First-principles data

PBEsol+D3(BJ) predicts that ordered Mg0.25Zn0.75O (No. 38) has a calculated lowest direct bandgap of 1.170 eV. Experimentally, Mg0.25Zn0.75O (alloy, P63mc) has a band gap of 3.83 eV (film, optical absorption).
rev-vdW-DF2 gives a neutral Hg vacancy defect (Vac_Hg) (site 2 of 4) in ordered Cd0.25Hg0.75Te (No. 25) (32-atom supercell, elemental reference states) (remark: doubtful: it includes the strain energy of another functional's geometry) an energy of formation of 1.02 eV.
rev-vdW-DF2 gives a sheet of GeBi2Te4 (R-3m) (1 layer) a cleaving energy of 0.33 J m⁻².
DFT-PBEsol predicts that ZnCa3F8 (No. 221) has an average volume per atom of 12.5 Å³ per atom.